Calculated properties

compound & symmetry & case & method & remark & total magnetic moment per atom [Bohr magnetons per atom] & experiment \\
\hline
Fe$_2$Ni & Immm, No. 71 & +2% biaxial strain in the (010) plane, other dimensions held & BEEF-vdW & - & 1.98 & - \\
AlB2-type CrB2 & P6/mmm & +2% biaxial strain in the (0001) plane, other dimensions held & DFT-LDA & - & 0.00 & - \\
CoC$_4$N$_2$H$_4$Br$_2$ & Cmmm, No. 65 & - & SCAN+rVV10 & - & 0.23 & - \\
CrAu$_4$ & I4/m, No. 87 & spins parallel & OFR2 & - & 0.77 & - \\
Y$_3$CoZn$_2$ & P4/mmm, No. 123 & - & AM05 & - & 0.06 & - \\
inverse Heusler Mn$_2$CoAl & F$\bar{4}$3m, No. 216 & - & HSE06 hybrid DFT & doubtful & 0.50 & saturation moment per atom 0.5 μB (polycrystal, 5 K, SQUID magnetometry) \\
InMnRh$_2$ & P4/mmm, No. 123 & - & r2SCAN+SOC & - & 1.16 & - \\
MnPtSn & F$\bar{4}$3m, No. 216 & on the lattice of UPtSn & r2SCAN meta-GGA & - & 1.44 & unstrained MnPtSn (C1b, F-43m): saturation moment per atom 1.14 μB \\
Fe$_8$Al$_3$ & R$\bar{3}$m, No. 166 & spins ferromagnetic & DFT (PBEsol) & - & 1.46 & - \\
SnReS$_2$Se$_2$ & C2/m, No. 12 & - & r2SCAN+rVV10 & - & 0.43 & - \\
full-Heusler MnNi$_2$Sb & - & +2% uniaxial strain along [001] & DFT (PBEsol) & - & 0.97 & unstrained MnNi2Sb (Fm-3m): saturation moment per atom 0.8175 μB (low-temperature magnetization) \\
Gd$_2$BiO$_2$ & I4/mmm, No. 139 & - & rev-vdW-DF2+U & - & 2.80 & - \\
Cr$_2$ZrTiN$_4$ & C2/m, No. 12 & spins parallel & HSE06 hybrid DFT & - & 0.50 & - \\
vanadium disulfide & P$\bar{3}$m1, No. 164 & on the lattice of SeS2 & LDA+SOC & - & 0.34 & - \\
CaPdMn & Imma, No. 74 & - & HISS & not the ground state & 1.44 & - \\
Fe$_6$AlSi & R$\bar{3}$m, No. 166 & - & DFT (PBEsol) & - & 1.31 & Fe3Al0.5Si0.5 (alloy, Fm-3m): saturation moment per atom 1.18 μB (spontaneous magnetisation at 300 K, vibrating sample magnetometer) \\
NiRhF$_6$ & P$\bar{3}$, No. 147 & - & r2SCAN meta-GGA & - & 0.21 & - \\
C$_7$H$_7$Cl$_2$CuN$_7$ & P$\bar{1}$, No. 2 & - & r2SCAN meta-GGA & - & 0.04 & - \\
manganese telluride & P6$_3$/mmc, No. 194 & +2% biaxial strain in the (0001) plane & r2SCAN meta-GGA & - & 0.00 & - \\
Pt$_2$Co$_5$Ni$_3$ & P3m1, No. 156 & - & BEEF-vdW & - & 1.14 & - \\
CrPt4Ni3 & I4/mmm & - & HSE06 hybrid DFT & - & 0.90 & - \\
SrMg$_2$NiF$_8$ & P2/m, No. 10 & - & HSE06 hybrid DFT & - & 0.17 & - \\
Hf$_2$Mn$_3$Fe & R$\bar{3}$m, No. 166 & - & DFT (PBEsol) & - & 0.54 & - \\
VCrIr$_6$ & P4/mmm, No. 123 & - & r2SCAN meta-GGA & - & 0.21 & - \\
Heusler MnPd$_2$In & - & - & DFT-LDA & - & 1.02 & - \\
MnNiGe & P6$_3$/mmc, No. 194 & spins up-down-up-down & rVV10 & - & 0.00 & - \\
Fe$_2$Pt$_3$Pd$_7$ & C2/m, No. 12 & +1.8% shear strain between [010] and [100] & mTASK & - & 0.84 & - \\
AuCu3-type TmIn$_3$ & - & - & rMS-RPBEl & - & 0.36 & - \\
FeCoPd$_4$Cu$_{10}$ & C2/m, No. 12 & on the lattice of FeCoPd4Ni10 & HSE06 hybrid DFT & - & 0.34 & - \\
NaFeO2 & P2/c & - & HSE06 hybrid DFT & - & 0.00 & NaFeO2 (R-3m): saturation moment per atom 1.25 μB (in a saturating field, pulsed-field magnetization to 25 T) \\
Mn4Fe3Al & Immm & - & r2SCAN meta-GGA & doubtful: it relaxed to a cell whose proportions differ from the given one's by over 8% & 2.77 & - \\
AuCoIn$_2$ & P3m1, No. 156 & - & DFT (PBEsol) & - & 0.31 & - \\